GGA-PBE gives orthorhombic Ba2ZrTiO6 in Pmm2 an atomic volume of 14 A^3/atom.
rSCAN predicts that rhombohedral Nb5C2N3 in R-3m (at a pressure of 8 GPa) has an atomic volume of 11 A^3/atom.
GGA-PBEsol gives orthorhombic SiGe in Imm2 an atomic volume of 21 A^3/atom.
GGA-PBEsol predicts that monoclinic ZrTa2Nb3N6 in C2/m (at a pressure of 12 GPa) has an atomic volume of 10 A^3/atom.
GGA-PBE gives cubic RbAgF3 in Pm-3m (starting from the Pm-3m structure) an atomic volume of 18 A^3/atom. In the lab, RbAgF3 (I4/mcm) shows a volume of 16.94 Å³/atom (diffraction).
SevenNet-0+D3(BJ) (machine-learned potential) predicts that Mo4Se7Te in Pm has an atomic volume of 21 A^3/atom.
DFT-LDA predicts that CuAu-I ordered InGaAs2 in P-4m2 has an atomic volume of 25 A^3/atom.
PET-OMat-S (machine-learned potential) gives trigonal CuCoSe2 in P3m1 (remark: not the ground state) an atomic volume of 20 A^3/atom.
GGA-PBEsol gives vacancy-ordered double perovskite K2SnBr6 in Fm-3m an atomic volume of 32 A^3/atom.
PET-MAD-S 1.6 (machine-learned potential) predicts that Ge2SnSe2Te in Imm2 has an atomic volume of 26 A^3/atom.
GGA-PBE predicts that hexagonal SiPb in P63mc has an atomic volume of 31 A^3/atom.
r²SCAN predicts that monoclinic Cd2V2O7 in C2/m has an atomic volume of 14 A^3/atom. Experimentally, Cd2V2O7 (P-1) has a volume of 12.79 Å³/atom (296 K, diffraction).